First-principles data

According to PET-OMAD-S (machine-learned potential), Ga2In4P3As3 [P3m1] has a volume per atom of 25.0 Å³/atom.
According to r2SCAN+rVV10, Y3O2 [R-3m] (remark: doubtful: the average over energy may be far from the value at the Fermi level itself, and can even change the other way) has a density of states within about 0.2 eV of the Fermi energy of 0.725 states/eV per atom.
According to PBEsol+DMFT, Sn2Co2Cu [Pmma] (-0.8% biaxial strain parallel to (100)) has a largest local d moment surviving at long times in the paramagnet of 0.260 μB, a largest instantaneous d-shell magnetic moment of 1.371 μB and a mass enhancement factor of 1.451.
At the PBEsol level, LaGa2 [P6/mmm] shows a volume per atom of 23.1 Å³/atom. In experiments on it, the volume is 23.79 Å³/atom (diffraction).